crystal; symmetry; system; theory; remark; result; experimental value
hafnon (hafnium silicate); -; -; DFT (r2SCAN); -; "EST (hole) 0.36 eV; hole polaron level above the VBM 1.36 eV"; -
rhombohedral yttrium oxychloride; -; -; r2SCAN+D4; -; "volumetric mass density 4.00 g/cc; E_compound − E_competing phases -106 meV per atom"; -
+0.5% strained Cl-Si(O)(O)-Si-H surface dimer; -; -; Quantum ESPRESSO (PBE, equivalent core); -; "ΔEB(Si 2p) of the left atom 2.75 eV; shift in 2p binding energy of the Si atom on the right 0.40 eV"; -
HfPd3; Pm-3m; -; DFT (PBE); -; heat of formation -0.85 eV atom⁻¹; HfPd3 (P63/mmc): formation enthalpy -354 kJ/mol, or -0.917 eV per atom
LiH; Fm-3m; -; DFT (r2SCAN); -; V/N 8.0 Å³ per atom; volume 8.45 Å³/atom (diffraction)
ZnHgBiO3; P2/m; -; r2SCAN+rVV10; -; calculated band gap Eg 1.46 eV; -
InO2H2F; Cc; -; hybrid DFT (HSE06); -; calculated smallest direct band-gap energy Eg,dir 4.70 eV; -
Au2AgTh; Pmmn; (001)-oriented surface; DFT (PBE); -; CO adsorption energy (PBE) -1.26 eV; -
NbSe3 (niobium triselenide); P21/m; -; vdW-DF-cx; -; V/N 20.9 Å³ per atom; -
Th3LaN5; P3m1; substitutional Sr impurity at the La site (SrLa); a hydrogen-like model (on r2SCAN's band mass); a hydrogen-like estimate; "acceptor ionization energy ΔEA from the valence band edge 0.01 eV; depth of the deepest CTL from the closest band edge 0.01 eV"; -
SnNiLa; Pnma; -; DFT (r2SCAN); -; calculated band gap Eg 0.00 eV; band gap 0 eV (a metal, no gap)
La3Rh3Ge2Si; Pmmn; (001) surface; r2SCAN+rVV10; -; E_vac − EF 2.46 eV; -
PdHoGe; Imm2; -; DFT (r2SCAN); -; "volumetric mass density 9.98 g/cc; E_compound − E_competing phases -55 meV per atom; N(EF) 0.35 per eV per atom"; -
Cs2YbI4; Cmce; no spin; r2SCAN+rVV10; -; V/N 49.5 Å³ per atom; -
MoSe2: monolayer MoSe2 with 3 H added and 2 Se removed, structure 7c6d55; -; -; our DFT code (PBEsol); -; energy change from the start -2.83 eV; -
AlInBaTe4; P4/nbm; -; r2SCAN+rVV10; -; magnetization M 0.00 Bohr magnetons per atom; -
ThMg2N2; P-3m1; (0001)-oriented surface; DFT (r2SCAN); -; specific surface energy 0.59 J m-2; -
Pt6Li2Cs; P-62m; -; DFT (PBE); -; "volumetric mass density 10.97 g/cc; E_compound − E_competing phases 33 meV per atom; atomization energy per atom 4.47 eV atom⁻¹; N(EF) 0.65 per eV per atom"; -
cubic perovskite PaKO3; -; -; DFT (r2SCAN); -; magnetization M 0.00 Bohr magnetons per atom; -
Al2O3: α-Al2O3 with 1 Hf and 1 Mg added, and 3 Al removed, in charge state −1, structure ce3e67; -; -; our DFT code (PBEsol); -; energy change from the start -0.25 eV; -
GaPtBa; P213; (110)-oriented surface; r2SCAN+rVV10; -; E_vac − EF 2.27 eV; -
Pt3Mg2Ge; R-3m; (0001)-oriented surface; RPBE; -; "DFT-RPBE adsorption energy E_ads of H -0.04 eV; ΔE_CH3* (RPBE) 0.93 eV; DFT-RPBE adsorption energy of atomic hydrogen minus that of CH3 -0.98 eV"; -
LaRh3Ge; P4mm; (111) surface; PET-MAD; -; "non-dissociative CH4 adsorption energy for structures optimised and evaluated with a machine-learning interatomic potential -0.37 eV; MLIP energy of adjacent coadsorbed CH4 fragments (MLIP-relaxed structures) -0.50 eV"; -
CaLiSb; Pnma; -; DFT (r2SCAN); -; V/N 24.6 Å³ per atom; -
SnBa3O; Imma; (001)-oriented surface; r2SCAN+rVV10; -; specific surface energy 0.65 J m-2; -
HfNF; Fddd; -; hybrid DFT (HSE06); -; calculated band gap Eg 4.13 eV; -
Pb2Mg2Ba; I4/mmm; (114)-oriented surface; DFT (r2SCAN); -; specific surface energy 0.56 J m-2; -
rock-salt ZrS; Fm-3m; (100) surface; r2SCAN+rVV10; -; E_vac − EF 3.27 eV; -
orthorhombic cadmium metastannate; -; -; r2SCAN+rVV10; -; heat of formation -1.71 eV atom⁻¹; -
AlSc5CsTe2; P4/mmm; -; DFT (PBE); -; V/N 29.3 Å³ per atom; -
YTlTe2; P-3m1; (0001)-oriented surface; r2SCAN+rVV10; -; specific surface energy 0.29 J m-2; -
ordered Zr0.5Ti0.5O; P31m; -; DFT (r2SCAN); -; heat of formation -2.82 eV atom⁻¹; -